First-principles data

cubic ordered K0.25Na0.75Cl (space group Pm-3m, #221) by r2SCAN+rVV10 -> min. optical phonon freq. 64 cm⁻¹, highest Γ-point phonon frequency including LO–TO splitting 279 cm⁻¹, frequency of Na vibrating in phase with its periodic images 129 cm⁻¹
cubic CaAuSb (space group F-43m, #216) by r2SCAN+rVV10 -> net spin moment 0.0 Bohr magnetons per atom
monoclinic SrCaIBr3 (space group P21, #4) by DFT-r2SCAN -> ρ_calc 4.04 g/cm3, energy above the lowest-energy combination of other phases 29 meV atom⁻¹, atomisation energy per atom 3.75 eV atom⁻¹
rock-salt ZrB (space group Fm-3m) by DFT-r2SCAN -> V/N 15 A^3/atom
tetragonal BaAl3Ge (space group I4mm, #107) by r2SCAN, from the optical spectrum -> Drude plasma frequency 4.31 eV
tetragonal AcNbO4 (space group I41/a, #88) by r2SCAN+rVV10 -> ρ_calc 7.03 g/cm3, energy above the lowest-energy combination of other phases -99 meV atom⁻¹, atomisation energy per atom 7.13 eV atom⁻¹
LiLu2Al (space group Fm-3m) by DFT-r2SCAN -> electrical resistivity at 300 K 39 uOhm cm
kyawthuite (bismuth antimonate) by r2SCAN+D4 -> V/N 13 A^3/atom; vs experiment: volume 12.86 Å³/atom (293 K, diffraction)
Ti2TlC MAX phase by anisotropic Eliashberg theory in PBEsol -> superconducting transition temperature from anisotropic Eliashberg theory 0.0 K
tetragonal Ba2HfSe2S2 (space group I4/mmm, #139) by r2SCAN+rVV10 -> V/N 28 A^3/atom
monoclinic NaBrO2 (sodium bromite) (space group C2/c, #15) by DFT-HSE06 -> calculated smallest direct gap 3.21 eV
delta-Pd2Al3 (space group P-3m1, #164) by r2SCAN, from the optical spectrum -> Drude plasma frequency 5.89 eV
orthorhombic MgWB4 (space group Cmmm, #65) by r2SCAN, from the optical spectrum -> Drude plasma frequency 1.85 eV
orthorhombic CuCd2I5 (space group Cmcm, #63) by r2SCAN+rVV10 -> conduction-band density of states effective mass 1.20 m_e, effective electron mass m_n* in the direction of lowest mass 0.59 m_e, electron effective mass in the heaviest direction 1.08 m_e, energy of the next band above the CBM at the same k-point, relative to the CBM 0.37 eV, density of states effective mass of holes m_dh 4.97 m_e, minimum eigenvalue of the hole effective-mass tensor 0.57 m_e
K2MgPdF6 (space group C2/m) by rev-vdW-DF2 -> enthalpy of formation -2.7 eV atom⁻¹
orthorhombic LiCaCd (space group Imm2, #44) by DFT-r2SCAN -> enthalpy of formation -0.2 eV atom⁻¹